How well do first-principles methods describe AgCuO2 (P21/c)?

Volume: calculated: MACE-MPA-0 (machine-learned potential) 12.37 Å³/atom; PBEsol 11.38 Å³/atom; vdW-DF-cx 11.23 Å³/atom; PET-OMat-S (machine-learned potential) 12.1 Å³/atom; vdW-DF3-opt1 11.47 Å³/atom; r2SCAN 11.57 Å³/atom | experiment: 11.88 Å³/atom (diffraction)